Simulation summary

rVV10 run on HfO2 (space group Pca21), (100) surface, 10.4 Å film finished: EA = 3.3 eV [experiment: HfO2 (phase not stated): electron affinity 2.7 eV]
DFT-PBE run on Cs₂Se₃ (space group Cmc2₁, no. 36), (100) facet, 8.1 Å thick finished: ionisation energy = 4.4 eV
DFT-PBEsol run on FeB (space group Cmcm) finished: DOS near EF (about ±0.2 eV) = 0.757 states/eV per atom, Fermi velocity averaged over the Fermi surface = 2.887 10⁵ m/s, near-EF spin polarization = -42.55 %, maximum spin magnetic moment on a single atom = 1.437 μB [experiment: FeB (Pnma): ordered moment 1.1 μB (for Fe, 4 K, magnetisation)]
PBE+D3(BJ) run on HfZrN2I2 (space group R3m), sheet, 3 layers finished: energy of cleavage = 0.4 J/m²
DFT-PBE run on thortveitite-type manganese pyrovanadate, neutral v_O center (2-fold site), 33 atoms per supercell finished: average outward displacement of the defect's nearest neighbors = 0.440 Å, largest host-atom relaxation distance = 0.444 Å
AM05 run on tetragonal molybdenum digermanide, neutral Cᵢ center, 27-atom cell, Ge-rich growth conditions (remark: doubtful: it includes the strain energy of another functional's geometry) finished: E_f = 3.3 eV
DFT-PBE run on C49 titanium disilicide, (001) facet, 7.2 Å thick finished: avg. NN distance rNN = 2.470 Å, slab thickness between the outermost nuclei = 5.584 Å, minimum nearest-neighbour distance = 2.380 Å
EAM (force field) run on Co (cobalt) (space group Fd-3m, no. 227), (001) facet, 4.3 Å thick finished: surface energy = 3.2 J/m² [experiment: Co (phase not stated): mean surface energy 2.282 J/m² (high temperature, printed temperature unit doubtful)]
DFT (LDA) run on ordered In₀.₂₅Ga₀.₇₅Sb (space group P-43m, no. 215) finished: formation energy = -0.1 eV per atom
RPBE run on B20 MnSi (space group P213), (001) surface, 4.5 Å film (remark: doubtful: it includes the strain energy of another functional's geometry) finished: surface energy = 1.8 J/m²
DFT-r2SCAN run on Pd₂Au₃Ag (space group C2/m, no. 12), (100) facet, 9.3 Å thick finished: avg. NN distance rNN = 2.819 Å, slab thickness between the outermost nuclei = 7.133 Å, minimum nearest-neighbour distance = 2.791 Å
PBEsol+D3 run on defect chalcopyrite cadmium aluminum selenide (space group I-4, no. 82) finished: volume per atom = 24 A^3/atom [experiment: volume 25.20 Å³/atom (diffraction)]
PBE+D3 run on β-Sn3N4 (space group P63/m), Ga substituting for Sn, 1 in 12 (remark: doubtful: it includes the strain energy of another functional's geometry) finished: energy of substitution = -0.2 eV
PBEsol+D3(BJ) run on Ge₃Si₂C (space group Cm, no. 8), neutral V_Si center (next to 1 C), vs. pure elements, 36 atoms/cell (remark: doubtful: it includes the strain energy of another functional's geometry) finished: E_f = 2.3 eV
DFT-PBE run on Nb₂C (diniobium carbide) (space group P-3m1, no. 164), (11-20) facet, 6.2 Å thick finished: surface energy = 3.1 J/m²
MACE-MPA-0 (machine-learned potential) run on HfSiZrTiO8 (space group Pmm2) finished: formation energy = -3.2 eV per atom
DFT-PBE run on B₆P₅N (space group P31m, no. 157) finished: volume per atom = 11 A^3/atom
DFT-PBEsol run on ordered Cs₀.₅Na₀.₅Au (space group P4/mmm, no. 123), (110) facet, 8.3 Å thick (remark: doubtful: it includes the strain energy of another functional's geometry) finished: surface energy = 0.3 J/m²
PBE+D3(BJ) run on ordered Bi₂S₁.₅Te₁.₅ (space group C2/m, no. 12) finished: unit-cell edge length a = 20.31 Å, unit-cell parameter b = 4.188 Å, unit cell dimension c = 7.149 Å, calculated density = 7.203 g/cm³, avg. NN distance rNN = 2.861 Å, lattice angle β of the conventional cell = 94.42 °
HSEsol run on rock-salt barium telluride (space group Fm-3m, no. 225), (110) facet, 9.8 Å thick finished: calculated bandgap energy = 2.2 eV
DFT-PBEsol run on Hf₂TiN₃ (space group Immm, no. 71), (001) facet, 9.4 Å thick finished: DOS near EF (about ±0.2 eV) = 0.539 states/eV per atom
vdW-DF2 run on PtNiSi₂ (space group P4mm, no. 99), (110) facet, 4.6 Å thick finished: DOS near EF (about ±0.2 eV) = 0.229 states/eV per atom
DFT (LDA) run on FeCoB (space group Fmmm, no. 69), (110) facet, 5.3 Å thick finished: magnetization M = 1.0 μB per atom
MACE-MPA-0+D3(BJ) (machine-learned potential) run on Sb₂OS₂ (antimony oxysulfide) (space group P4/nmm, no. 129), sheet, 2 layers thick finished: energy of cleavage = 0.7 J/m²
DFT-PBEsol run on B2 MnPd (space group Pm-3m) finished: DOS near EF (about ±0.4 eV) = 0.647 states/eV per atom, maximum spin magnetic moment on a single atom = 3.772 μB [experiment: MnPd (CuAuI type, P4/mmm): ordered moment 4.4 μB (for Mn, 298 K, neutron diffraction)]
DFT-PBE run on Rb₂CaSnCl₆ (space group R3, no. 146), neutral V_Rb center (site 1 of 2), 30 atoms per supercell finished: calculated width of the largest electronic gap close to EF = 3.078 eV, calculated gap between the highest occupied and lowest unoccupied levels = 0.226 eV
r2SCAN+rVV10 run on Pd₃B (space group Pnma, no. 62), (001) facet, 7.2 Å thick finished: calculated bandgap energy = 0.0 eV [experiment: bulk Pd3B (Pnma): band gap 0 eV (metallic, no gap)]
optB86b-vdW run on LaOI (lanthanum oxyiodide) (space group P4/nmm, no. 129), sheet, 1L (remark: doubtful) finished: harmonic mean of the directional hole effective masses = 0.588 m_e
revPBE run on CdZn3S2Se2 (space group P3m1), (11-20) surface, 10.0 Å film finished: ionisation energy = 5.7 eV
DFT-PBE run on WC-type NbN (space group P-6m2), (11-20) surface, 5.9 Å film finished: surface energy = 2.8 J/m²
PBE+D3(BJ) run on ordered HfSe₀.₅S₁.₅ (space group P-3m1, no. 164) finished: highest phonon frequency at q = 0 for the cell used in the calculation = 326.3 cm⁻¹
DFT-PBEsol run on ordered Al₀.₈₇₅In₀.₁₂₅P₀.₅As₀.₂₅Sb₀.₂₅ (space group Cm, no. 8) finished: volume per atom = 24 A^3/atom